Computed values

At the r2SCAN+rVV10 level, beta-lithium orthotantalate shows an atomic volume of 9.2 A^3/atom. In the lab, it shows a volume of 9.39 Å³/atom (diffraction).
At the r2SCAN+rVV10 level, AsAuK2 (Cmcm, orthorhombic) (gap: HSE06, wavelength: 589, thickness: 500) shows a calculated Kane energy at the minimum direct band gap of 0.32 eV.
According to r2SCAN+rVV10, CaCuIn2 (I4/mcm) has a volumetric mass density of 6.15 g/cm³, an E_coh of 3.12 eV/atom and a DOS at E_F of 0.479 per eV per atom.
At the DFT-r2SCAN level, Ac3AlLiS7 (P63, hexagonal) shows a volumetric mass density of 5.32 g/cm³, an E_compound − E_competing phases of 59 meV atom⁻¹, an E_coh of 5.07 eV/atom and a DOS at E_F of 0.59 per eV per atom.